Computed values

Task: estimate the r2SCAN result for Cs₂NiTeO₆ (P3̄m1) (under 12 GPa).
Answer: volume 14.8 Å³ per atom

Q: What does r2SCAN+rVV10 give for KAgGe2H6 (Pm)?
A: The formation energy is 0.08 eV per atom.

Q: What does HSE06 give for L10 NiPt (P4/mmm) ([001]–[100] shear strain: +4.5%) (remark: doubtful: the cells may be in different spin or electronic states, so their differences needn't come from the stated change)?
A: The magnetic moment is 0.78 μB per atom.
Measurements on unstrained Ni0.5Pt0.5 (alloy, Fm-3m) find a saturation moment per atom of 0.22 μB (average moment per atom).

Task: estimate the r2SCAN+D3(BJ) result for C8H6Te2 (P21/c) (at 1 GPa) (remark: doubtful).
Answer: electron effective mass 1.79 electron masses

Q: What does rVV10 give for CBr₄ phase II (under 4 GPa) (remark: without LO-TO splitting)?
A: The highest zone-center phonon is 618 cm⁻¹.

Q: What does PBEsol give for CoSn intermetallic (P2₁/c)?
A: The calculated band gap is 0.00 eV.
In the lab, CoSn (P6/mmm) shows a band gap of 0 eV (metallic, no gap).

Task: estimate the LDA result for the lithium silver fluoride Li₂AgF₃ (P3̄m1) (under 4.5 GPa).
Answer: median energy of the optical transitions 8.386 eV

Q: What does LAK give for Co₇Sn intermetallic (Fm3̄m) (+0.8% axial strain in the [110] direction)?
A: The density of states within about 0.2 eV of the Fermi level is 0.740 states/eV per atom, the spin polarisation near the Fermi level is -60.94 % and the largest spin moment on one atom is 1.968 μB.

Task: estimate the HSE12s result for CoNiAgCu (Pmm2).
Answer: calculated band gap 0.00 eV

Task: estimate the r2SCAN result for the platinum oxide PtO₂ (Pa3̄) (biaxial ε∥ = -1.2%, (111) plane).
Answer: calculated band gap 0.00 eV
Experimentally, PtO2 (P-3m1) has a band gap of 1.8 eV (nanostructure, quoted from Jin et al.).

Q: What does PBEsol give for the scandium titanium vanadium oxide ScTi₂VO₆ (R3) (R3-type order, 100% pairs of dissimilar atoms)?
A: The calculated band gap is 0.00 eV.

Q: What does PET-OMAD-S (machine-learned potential) give for In₂Al₂PSb₃ (R3m) (remark: without LO-TO splitting)?
A: The highest zone-center phonon is 410 cm⁻¹.

Q: What does HSE06 give for Mg3La3NiPd2 (P-62m)?
A: The calculated band gap is 0.00 eV.

Q: What does PBEsol give for VCr7 (I4/mmm) (at 2 GPa)?
A: The volume is 11.2 Å³ per atom.

Task: estimate the PET-OMat-S (machine-learned potential) result for InGeSb (Cm).
Answer: bulk modulus 41 GPa

Task: estimate the r2SCAN result for HgGa₄As₄Se (R3m).
Answer: volume 23.9 Å³ per atom

Task: estimate the HSE06+D3(BJ) result for the platinum vanadium selenide PtV₂Se₆ (C2/m) (FM state).
Answer: magnetic moment 0.27 μB per atom

Task: estimate the AM05 result for Ag₂Al₂STe₃ (P1) (P1-type order, 42% pairs of dissimilar atoms) (remark: doubtful: it includes the strain energy of another functional's geometry).
Answer: energy relative to the C2 order 7.701 meV/atom

Q: What does HSE06+BSE give for AlB₄N₅ (I4̄m2) (under biaxial strain of -1.5% in the (100) plane, other dimensions fixed)?
A: The binding energy of the lowest direct exciton is 0.381 eV and the refractive index at 589 nm with excitons is 2.142.

Task: estimate the rev-vdW-DF2 result for ZrMn₂ Laves phase (FM state).
Answer: density of states within about 0.4 eV of the Fermi level 1.321 states/eV per atom, spin polarisation near the Fermi level 11.46 % and largest spin moment on one atom 0.907 μB

Q: What does TM give for body-centered cubic V (biaxial ε∥ = +2%, (111) plane)?
A: The volume is 13.4 Å³ per atom.
Measurements on unstrained V (Im-3m) find a volume of 13.94 Å³/atom (diffraction).

Task: estimate the PBEsol result for the francium manganese arsenide FrMnAs (P4/nmm).
Answer: volume 30.3 Å³ per atom

Task: estimate the HSE06 result for the cobalt platinum nickel silicide CoPt₃Ni₂Si₃ (Imm2) (+1% axial strain in the [001] direction).
Answer: calculated band gap 0.00 eV

Q: What does r2SCAN give for Hf₂OF₅ (Immm)?
A: The volume is 16.9 Å³ per atom.

Task: estimate the r2SCAN result for Zn₈Se₃Te₅ (P3m1).
Answer: formation energy -0.64 eV per atom

Q: What does r2SCAN give for Ti3MoC4 (I4/mmm)?
A: The formation energy is -0.84 eV per atom.

Task: estimate the SG4 result for Zr₂Sn₃S₄Se₆ (P3m1) (remark: doubtful: it includes the strain energy of another functional's geometry).
Answer: formation energy -0.79 eV per atom

Q: What does r2SCAN give for Fr2PdF5 (P4/mmm) (-0.5% biaxial strain in the (001) plane)?
A: The volume is 23.0 Å³ per atom.

Q: What does OFR2 give for the palladium silicide PdSi₂ (Fm3̄m)?
A: The volume is 15.9 Å³ per atom.

Task: estimate the PBEsol result for the strontium nitride SrN₆ (P2₁/m) (in the BaN₆ lattice).
Answer: shear modulus (Hill average) 10.29 GPa, Young's modulus (Hill average) 25.84 GPa, Poisson's ratio (Hill average) 0.256, longitudinal speed of sound in a polycrystal 3.486 km/s and transverse speed of sound in a polycrystal 1.996 km/s

Task: estimate the vdW-DF2 result for Ir₄CuAuZn₆ intermetallic (P2/m).
Answer: density of states within about 0.4 eV of the Fermi level 0.264 states/eV per atom

Q: What does r2SCAN give for CsTaSb₂O₈ (C2/m)?
A: The formation energy is -1.91 eV per atom.